How well do first-principles methods describe YbCdSn (P-62m)?

Lattice constant c
- lab: 4.679 Å (hexagonal, 300 K, powder XRD)
- calculated, r²SCAN: 4.632 Å

Lattice constant a
- lab: 7.594 Å (hexagonal, 300 K, powder XRD)
- calculated, r²SCAN: 7.595 Å

Band gap
- lab: 0 eV (a metal, no gap)
- calculated, r²SCAN: 0.00 eV
- calculated, HSE03: 0.00 eV
- calculated, GGA-PBEsol: 0.00 eV
- calculated, HSE06: 0.00 eV
- calculated, r2SCAN+SOC: 0.00 eV